With PET-OMat-S (machine-learned potential), we obtain for tetragonal lutetium disilicide (LuSi2) (space group I4_1/amd, #141) a volume of 18 Å³ per atom. Measurements on LuSi2 (P6/mmm) find a volume of 16.31 Å³/atom (diffraction).